{"compound": "OsRuB4(110) surface", "space_group": "Pmm2, No. 25", "system": "slab thickness = 12.2 Å", "method": "DFT (PBEsol)", "density of states within about 0.2 eV of the Fermi level [states/eV per atom]": 0.296}
{"compound": "wurtzite InSb(10-10) surface", "system": "slab thickness = 16.2 Å", "method": "DFT (PBE)", "ionization potential [eV]": 4.51, "measured": "InSb (F-43m): ionisation energy = 4.77 eV (photothreshold)"}
{"compound": "In2AlSb3", "space_group": "P3m1, No. 156", "system": "neutral Sb monovacancy (next to 4 In), 24 atoms per supercell", "method": "DFT (PBE)", "calculated gap between filled and empty levels [eV]": 0.000}
{"compound": "ordered W0.75Mo0.25S2", "space_group": "Imm2, No. 44", "system": "neutral W monovacancy (site 1 of 2), 24 atoms per supercell, pure elements as reference", "method": "DFT-LDA", "remark": "doubtful: it includes the strain energy of another functional's geometry", "formation energy [eV]": 6.88}
{"compound": "1T-HfS2", "system": "two-dimensional crystal, 2-layer", "method": "DFT-LDA", "ionization potential [eV]": 6.37}
{"compound": "AlN", "system": "(11-20) film, about 11 Å thick, with Sc for the outermost Al", "method": "DFT (PBE)", "mean distance to the nearest neighbour [Å]": 1.920, "height between the outermost atoms [Å]": 9.778, "distance from a replaced site to the nearest atom of the rest of the film [Å]": 2.035}
{"compound": "MnP-type NiSi(001) surface", "system": "slab thickness = 11.0 Å", "method": "AM05", "work function [eV]": 4.25, "measured": "NiSi (Pnma): work function = 4.84 eV (approximate value)"}
{"compound": "Zr2GaSb(010) surface", "space_group": "Amm2, No. 38", "system": "slab thickness = 5.8 Å", "method": "PET-OMAD-S (machine-learned potential)", "surface energy [J/m²]": 1.72}
{"compound": "α-Rh2O3", "system": "substitutional Pt impurity at the Rh site, 1-in-16 replacement", "method": "vdW-DF-cx", "remark": "doubtful", "net spin moment of the cell [μB]": 0.291, "largest spin moment on one atom [μB]": 0.069}
{"compound": "ordered W0.25Mo0.75O3", "space_group": "Cm, No. 8", "method": "rev-vdW-DF2", "calculated smallest direct gap [eV]": 2.467}
{"compound": "B3 AlP", "method": "r2SCAN meta-GGA", "bulk modulus [GPa]": 91, "measured": "bulk modulus = 95 GPa"}
{"compound": "α-SnSe", "space_group": "Pnma, No. 62", "system": "two-dimensional crystal, 1 layer thick", "method": "optB86b-vdW", "remark": "doubtful: the k-points may have missed a band edge, or a crossing of bands", "electron affinity [eV]": 3.49, "measured": "SnSe (orthorhombic (GeS-type, Pnma)): electron affinity = 4.03 eV ((100) face, photoemission plus optical absorption)"}
{"compound": "PdNi", "space_group": "Pmmn, No. 59", "method": "EAM (force field)", "bulk modulus [GPa]": 158}
{"compound": "TiTaC2(110) surface", "space_group": "P4/mmm, No. 123", "system": "slab thickness = 6.6 Å", "method": "DFT-LDA", "remark": "doubtful: it includes the strain energy of another functional's geometry", "surface energy [J/m²]": 1.97}
{"compound": "TaIn3", "space_group": "P4/mmm, No. 123", "method": "DFT (PBE)", "density of states within about 0.4 eV of the Fermi level [states/eV per atom]": 0.499}
{"compound": "layered LiTiO2(11-20) surface", "space_group": "R-3m, No. 166", "system": "slab thickness = 4.3 Å", "method": "DFT (PBEsol)", "mean distance to the nearest neighbour [Å]": 1.924, "distance between the film's outermost nuclei [Å]": 2.853, "shortest distance between two atoms [Å]": 1.898}
{"compound": "VNbN2(11-20) surface", "space_group": "P3m1, No. 156", "system": "slab thickness = 4.7 Å", "method": "DFT (PBE)", "surface energy [J/m²]": 1.26}
{"compound": "Cd6SnSb", "space_group": "P4/mmm, No. 123", "system": "substitutional Pb impurity at the Sn site, 1-in-4 replacement", "method": "r2SCAN+rVV10", "remark": "doubtful: it includes the strain energy of another functional's geometry", "substitution energy [eV]": -0.05}
{"compound": "ordered Ta0.5Nb0.5N", "space_group": "P-6m2, No. 187", "system": "neutral interstitial N, 32 atoms per supercell, pure elements as reference", "method": "DFT (PBEsol)", "remark": "doubtful: it includes the strain energy of another functional's geometry", "formation energy [eV]": 3.64}
{"compound": "Zr2TaNb5N5", "space_group": "Pmm2", "system": "Sn substituting for Nb (site 4 of 5), 1 in 10", "method": "DFT (PBEsol)", "substitution energy [eV]": 3.89}
{"compound": "HfZrN2", "space_group": "Pmma", "system": "W substituting for Hf, 25% W", "method": "DFT (PBEsol)", "lattice constant a [Å]": 5.446, "lattice constant b [Å]": 3.100, "lattice constant c [Å]": 5.372, "mean distance from the doped site to its 6 nearest neighbours [Å]": 2.205, "change in volume per atom [%]": -1.992}
{"compound": "RuSbAs", "space_group": "Pmn21", "system": "Mn substituting for Ru, under -1% of biaxial strain in the (010) plane (on the ordered crystal's own axes), 25% Mn", "method": "HSE06 hybrid DFT", "calculated gap between filled and empty levels [eV]": 0.000, "net spin moment of the cell [μB]": 3, "largest spin moment on one atom [μB]": 3.463}
{"compound": "NiGe", "system": "(010)-oriented slab, thickness t ≈ 10 Å", "method": "r2SCAN meta-GGA", "calculated band gap [eV]": 0.00}
{"compound": "cubic PdSe2(001) surface", "system": "slab thickness = 12.4 Å", "method": "DFT (PBEsol)", "work function [eV]": 4.97, "measured": "PdSe2 (puckered pentagonal layered, Pbca): work function = 4.88 eV (film, 20 layers, Kelvin probe force microscopy)"}
{"compound": "Fe2PCl", "space_group": "P4mm, No. 99", "method": "DFT (PBE)", "net magnetic moment [μB per atom]": 1.08}
{"compound": "ordered W0.5Mo0.5Se2", "space_group": "C2/m, No. 12", "method": "PBE+D3(BJ)", "lattice constant a [Å]": 26.13, "lattice constant b [Å]": 3.280, "lattice constant c [Å]": 5.682, "density [g/cm³]": 8.322, "mean distance to the nearest neighbour [Å]": 2.531, "β of the conventional cell [°]": 102.6}
{"compound": "TaGa2Ag", "space_group": "Fmmm, No. 69", "method": "DFT (PBE)", "density of states within about 0.4 eV of the Fermi level [states/eV per atom]": 0.849}
{"compound": "Sb2O3", "space_group": "Pccn", "system": "(001) surface, 5.4 Å film", "method": "DFT (PBEsol)", "electron affinity [eV]": 5.42}
{"compound": "Hf2ZrSe6", "system": "two-dimensional crystal", "method": "HSE03", "ionization potential [eV]": 5.86}
{"compound": "Ba3Cd2Sb4", "space_group": "C2/m, No. 12", "method": "DFT (PBEsol)", "calculated band gap [eV]": 0.00}
{"compound": "TiO2(B)", "system": "(001) face, slab thickness = 6.3 Å", "method": "DFT-LDA", "ionization potential [eV]": 7.22, "measured": "TiO2 (P42/mnm): ionisation energy = 7.36 eV (single crystal, (001) face, photoelectron spectroscopy)"}
{"compound": "CuGaS2", "space_group": "Pmn2_1, No. 31", "method": "DFT (PBEsol)", "density of states within about 0.4 eV of the Fermi level [states/eV per atom]": 0.043}